Formula  Symmetry  System  Method  Remark  Result  measured
AlScN2  C2/m  -  PET-OMAD-S (machine-learned potential)  -  volume 9.8 Å³/atom  -
barium zirconium tin oxide Ba3ZrSn2O9  No. 123  -  DFT (PBEsol)  -  mean electron effective mass 0.23 m_e  -
MgAg2La intermetallic  No. 225  -  PET-OMat-S (machine-learned potential)  -  lowest optical phonon at the zone centre (negative if imaginary) 57.96 cm⁻¹  -
In2Al3NP4  No. 8  (010)-plane biaxial strain: +2%, cell clamped out of plane  DFT (PBEsol)  -  mean electron effective mass 0.12 m_e  -
NbSi4C5  No. 156  -  DFT (r2SCAN)  -  density of states within about 0.2 eV of the Fermi level 0.309 states/eV per atom  -
Eu3La4Pd3 intermetallic  No. 186  -  PBE+U  -  volume 32.4 Å³/atom  -
copper iron platinum fluoride CuFePt2F12  No. 2  -  DFT (PBEsol)  -  lattice constant a 5.067 Å; lattice constant b 5.451 Å; lattice constant c 8.770 Å; density 5.994 g/cm³; mean distance to the nearest neighbour 1.955 Å  -
BiSbSe3  No. 160  -  PET-OMat-S+D3(BJ) (machine-learned potential)  -  bulk modulus 39 GPa  -
chromium aluminum niobium selenide Cr2AlNbSe6  No. 146  (0001) biaxial strain, ε = +1.5%  DFT (r2SCAN)  -  calculated band gap 0.00 eV  -
Fe2Se3O9  No. 176  under uniaxial strain of +3% in the [0001] direction  DFT (PBEsol)  not the ground state  largest spin moment on one atom 3.932 μB; energy relative to the unstrained cell 3.145 meV/atom; uniaxial stress, positive in tension 2.667 GPa  -
Ga2Al2PAs3  No. 8  under uniaxial strain of -2% in the [100] direction  DFT (PBEsol)  -  mean electron effective mass 0.09 m_e  -
Cu2O  Pn-3m  +3% biaxial strain in the (001) plane  rigid-ion Morse (force field)  -  volume 12.8 Å³/atom  unstrained Cu2O (Pn-3m): volume = 12.96 Å³/atom (diffraction)
zincblende InP  -  -  DFT (PBEsol)  -  volume 25.3 Å³/atom  volume = 25.03 Å³/atom (diffraction)
InGaSSe  No. 156  (0001) biaxial strain, ε = +1.2%  DFT (LDA)  -  calculated band gap 0.24 eV  -
cobalt vanadium selenide CoVSe4  No. 65  -  PET-MAD-S 1.6 (machine-learned potential)  -  volume 19.1 Å³/atom  -
SnGa4Se7  Pc  +1% uniaxial strain along [001]  PBEsol+D3(BJ)  -  calculated band gap 1.63 eV  unstrained SnGa4Se7 (Pc): band gap = 2.55 eV